Simulation summary

We ran RPA@r2SCAN on O3 P2 (Cmc21, orthorhombic) and found that its formation energy is -1.6 eV per atom. Experimentally, P4O6 (P21/m) has a formation enthalpy of -1600 kJ/mol (bomb combustion calorimetry).

When Co1 Ir5 (Amm2, orthorhombic) (AFM ↑↓↑↓) is calculated with GGA-PBEsol (remark: doubtful), the magnetic moment is 0.0 μB per atom.

When Au3Ge (Pmmn) is calculated with r²SCAN (remark: doubtful: it relaxed to a cell whose proportions differ from the given one's by over 8%), the volume is 18 Å³ per atom.

We ran v2-sregTM on Co1 Cu2 Ti2 (P-3m1, trigonal) and found that its magnetic moment is 0.2 μB per atom.

When C1 Pb1 Y3 (Pm-3m, cubic) is calculated with TM, the volume is 23 Å³ per atom.

We ran GW (G₀W₀@r2SCAN) on In3 N2 P1 (Cmc21, orthorhombic) and found that its theoretical smallest direct gap is 0.693 eV.

We ran MACE-MPA-0 (machine-learned potential) on Ag2 Au1 Rb1 S2 (C2/c, monoclinic) and found that its transverse speed of sound in a polycrystal is 0.942 km/s and its elastic Debye temperature is 100.1 K.

When GeTeS4 (P2/m) (on the lattice of SnTeS4) is calculated with rev-vdW-DF2, the density of states within about 0.2 eV of the Fermi level is 0.103 states/eV per atom, the shear modulus (Hill average) is 14.97 GPa, the Young's modulus (Hill average) is 36.61 GPa and the Poisson's ratio (Hill average) is 0.223.

We ran HSE on Ge1 Ni1 O3 (R-3, rhombohedral) (R-3 configuration, 25% heteroatomic pairs) and found that its lattice constant a is 4.919 Å, its lattice constant c is 13.73 Å, its density is 6.210 g/cm³ and its mean distance to the nearest neighbour is 1.890 Å.

When Al5 As5 Ga1 Sb1 (Pmm2, orthorhombic) is calculated with r²SCAN, the formation energy is -0.5 eV per atom.

When Al5 As3 P2 (I-4m2, tetragonal) (at a pressure of 2 GPa) is calculated with PET-MAD-S 1.6 (machine-learned potential), the volume is 21 Å³ per atom.

When Pb2Li2STeF2 (P4mm) (on the lattice of Ba2Li2STeF2) is calculated with r2SCAN+rVV10, the onset of strong absorption (10 per μm) is 2.726 eV, the reflectance at 589 nm is 24.95 %, the refractive index at 589 nm is 2.994, the extinction coefficient at 589 nm is 0.075, the refractive index at 193 nm is 1.670 and the extinction coefficient at 193 nm is 1.548.